r2SCAN gives C14 YMg2 in P63/mmc a formation energy of -0.1 eV/atom. When YMg2 (P63/mmc) is measured, the formation enthalpy is -42.61 kJ/mol (calorimetry).